Simulation summary

PBEsol predicts that Co3CuNi (space group R3m) has a net moment of 1.11 μB/atom. WC gives RhCo (space group P-6m2) a net moment of 0.95 μB/atom. PBEsol predicts that CaCu5-type LaNi5 has a net moment of 0.21 μB/atom. PBEsol predicts that CuMg2O4Zn (space group P4/mmm) (constrained to the Mg2CdZnO4 lattice) has a net moment of 0.00 μB/atom. LAK gives rock-salt CoO (remark: not the ground state) a net moment of 1.50 μB/atom. PW91 predicts that AlCCrSi (space group R3m) (pressure: 6 GPa) has a net moment of 0.13 μB/atom. r²SCAN predicts that CsCl-type CuZr (remark: doubtful) has a net moment of 0.38 μB/atom. PBE predicts that CuO2Zn (space group P-6m2) (remark: doubtful) has a net moment of 0.04 μB/atom. PBE+U gives Ag3Co4CsF12 (space group Amm2) a net moment of 0.00 μB/atom. PBE+D3(BJ) predicts that VNbSe4 (space group P-6m2) (+0.8% biaxial strain in the (0001) plane) has a net moment of 0.18 μB/atom. PBE gives Cr2NiSn2 (space group Pnma) a net moment of 0.00 μB/atom. optB88-vdW gives Co3Ge2 (space group P-6m2) (under uniaxial strain of +0.75% in the [0001] direction) a net moment of 0.36 μB/atom. PBE+U gives Eu2Os3Tl10 (space group P4/mbm) a net moment of 0.93 μB/atom. PBE predicts that GeMn4S8 (space group F-43m) has a net moment of 0.30 μB/atom. LDA predicts that KCrSe2 (space group R3m) (on the lattice of KTiSe2) has a net moment of 0.75 μB/atom. In experiments on unstrained KCrSe2 (R-3m), the saturation moment per atom is 0.6825 μB (in a saturating field, 2 K, vibrating-sample magnetometry). r²SCAN predicts that AlB2-type ErSi2 (-3% (0001) biaxial strain) (remark: doubtful: the run may have ended in a false, metastable or unconverged electronic or spin state) has a net moment of 0.79 μB/atom. MS2 predicts that AlFe3 (space group Fm-3m) has a net moment of 1.68 μB/atom. Experimentally, it has a saturation moment per atom of 1.3 μB. PBE+U gives Li2O8P2V (space group Cc) a net moment of 0.08 μB/atom. MS2 gives Ir3MnN (space group Pm-3m) (constrained to the Ir3CdN lattice) a net moment of 0.97 μB/atom. revPBE predicts that Co6Fe7Ni (space group P2/m) (-0.5% (001) biaxial strain) has a net moment of 2.22 μB/atom. PBEsol gives B4CoFe3 (space group Pm) (under uniaxial strain of -1.2% in the [010] direction) a net moment of 0.41 μB/atom. r²SCAN+rVV10 gives ordered MoVS3.5Se0.5 (space group Pm) (under uniaxial strain of -1% in the [001] direction) a net moment of 0.15 μB/atom. LDA+U predicts that an atomically thin sheet of ClINi (in-plane strain: -1%, biaxial) has a net moment of 0.67 μB/atom. PBE predicts that Al3B6Mn20 (space group Fm-3m) has a net moment of 0.67 μB/atom.